[PBE+D3(BJ)] beta-AlLi, [110] axis strained uniaxially by -1%: volume = 15.1 Å³/atom
[vdW-DF-C09] Pt2Al3 (P-3m1), -1.5% biaxial strain in the (0001) plane: volume = 15.9 Å³/atom
[Stillinger-Weber (force field)] wurtzite SZn (P6₃mc), biaxially strained by -3% in the (0001) plane: volume = 19.3 Å³/atom [measured: unstrained SZn (P63mc): volume 19.81 Å³/atom (diffraction)]
[DFT-LDA] monoclinic As₃Ba₂BiMg₄ (Cm): volume = 27.3 Å³/atom
[MEAM (force field)] 2H-AlN, biaxially strained by +0.5% in the (0001) plane: volume = 10.5 Å³/atom [measured: unstrained AlN (P63mc): volume 10.43 Å³/atom (diffraction)]
[GFN1-xTB (tight binding)] fcc Cu, pressure: 12 GPa: volume = 12.4 Å³/atom [measured: Cu (Fm-3m) at ambient pressure: volume 11.81 Å³/atom (diffraction)]
[DFT-LDA] rhombohedral AlGa₃Sb₄ (R3m): volume = 27.8 Å³/atom
[GGA-PBEsol] rock-salt CaSe (Fm-3m): volume = 25.4 Å³/atom
[SevenNet-l3i5+D3(BJ) (machine-learned potential)] KYS2 (R-3m), -1.5% biaxial strain in the (0001) plane: volume = 24.8 Å³/atom [measured: unstrained KYS2 (R-3m): volume 25.54 Å³/atom (293 K, diffraction)]
[r²SCAN] YPd2Si2 (I4/mmm): volume = 17.0 Å³/atom
[GGA-PBEsol] ZrTiN2 (R3m): volume = 13.3 Å³/atom
[GGA-PBEsol] tetragonal Fe₂Si₂Zr (I4/mmm): volume = 13.4 Å³/atom